Calculated properties

iodine pentoxide (P21/c) by DFT (r2SCAN) → lattice constant a 11.04 Å, lattice constant b 5.068 Å, lattice constant c 8.229 Å, density 5.045 g/cm³, mean distance to the nearest neighbour 1.816 Å, β of the conventional cell 107.3 ° [measured: a = 11.036, b = 5.063, c = 8.135 Å (diffraction, on the paper's own axes), density 4.98 g/cm³ (298 K)]
Fe2CoPd5 (P4/mmm) by DFT (PBEsol) → lattice constant a 5.355 Å, lattice constant c 3.756 Å, density 10.84 g/cm³, mean distance to the nearest neighbour 2.648 Å, shortest distance from Co to its first shell of neighbours 2.644 Å, longest distance from Co to its first shell of neighbours 2.678 Å
WMoSeS2Te, sheet, uniaxial Δa/a_0 = +0.8%, with a the shortest lattice vector by DFT (PBEsol) → lattice constant a 3.290 Å, lattice constant b 5.623 Å, mean distance to the nearest neighbour 2.468 Å, height between the outermost atoms 3.430 Å, shortest distance from S to its first shell of neighbours 2.392 Å, longest distance from S to its first shell of neighbours 2.418 Å
InBAsP (Pmn21), biaxially strained by -0.8% in the (001) plane by DFT (PBEsol) → lattice constant a 3.661 Å, lattice constant b 7.537 Å, lattice constant c 5.360 Å, density 5.198 g/cm³, mean distance to the nearest neighbour 2.121 Å, shortest distance from In to its first shell of neighbours 2.483 Å